{"compound": "tantalum(III) nitride", "space_group": "I41md, #109", "system": "(001) plane strained biaxially by +1%", "method": "SevenNet-0+D3(BJ) (machine-learned potential)", "volume [Å^3/atom]": 10.9, "measured": "unstrained TaN (P6/mmm): volume 11.28 Å³/atom (diffraction)"}
{"compound": "MoReS2Te2", "space_group": "P-6m2", "system": "at 1.5 GPa", "method": "rev-vdW-DF2", "volume [Å^3/atom]": 21.3}